Sc2InAlN4 (P2/m), shear strain of +1.8% between the [100] and [010] directions
functional: DFT-PBEsol
remark: doubtful: the k-points may have missed a band edge, or a crossing of bands
hole conductivity effective mass (directional harmonic mean): 0.448 m_0

CaCu5-type YNi5
functional: RPBE
remark: doubtful: it includes the strain energy of another functional's geometry
formation energy from the elements: -0.29 eV per atom
experiment: formation enthalpy = -204 kJ/mol, or -0.353 eV/atom (298 K, aluminium solution calorimetry)

spinel LiTi2O4 (Fd-3m), +4.5% biaxial (001) strain at constant perpendicular cell length
functional: DFT-PBEsol
electronic DOS in a window of about ±0.4 eV centered on the Fermi energy: 0.355 states/eV per atom
E_strain: 37.33 meV per atom
average in-plane normal stress (+ tensile, − compressive): 11.51 GPa

Nb2F (Fmmm)
functional: PET-MAD-S 1.6 (machine-learned potential)
remark: without LO-TO splitting
highest phonon wavenumber at q = 0 (without LO–TO splitting): 494 cm-1

PtNi3Cu2Al4 (P3m1), biaxially strained by -0.5% in the (10-10) plane
functional: SCAN
electronic DOS in a window of about ±0.2 eV centered on the Fermi energy: 0.494 states/eV per atom

CuP2SbSe6 (C2)
functional: DFT (LDA)
remark: doubtful: it includes the strain energy of another functional's geometry
formation energy from the elements: -0.07 eV per atom

Cu8ZnCdO10 (R-3m)
functional: DFT-PBE
volumetric mass density: 7.008 g/cc
mean nearest-neighbour distance: 2.140 Å
cell parameter a: 3.045 Å
lattice constant c: 74.89 Å
average of the 6 shortest interatomic distances from the Cu site: 2.133 Å

beta-quartz SiO2, biaxially strained by +2.4% in the (10-10) plane
functional: non-SCC DFTB (tight binding)
volume: 13.3 Å3/atom
experiment: unstrained SiO2 (P6222): volume = 13.23 Å³/atom (diffraction)

alpha-CoSO4
functional: DFT-PBEsol
remark: doubtful: the gap is so narrow that the bands may be crossed or inverted
theoretical energy gap: 0.13 eV

Cu3AsP2Cl2 (Fmm2), external pressure of 6 GPa
functional: DFT-PBE
longest As bond length in the first coordination shell: 2.295 Å
relative volume variation: -10.22 %

TaSbO5 (Cmcm)
functional: DFT (r2SCAN)
electron band mass: 0.43 m_0

double perovskite ScPb2SbO6
functional: HSEsol
theoretical Eg^dir: 4.064 eV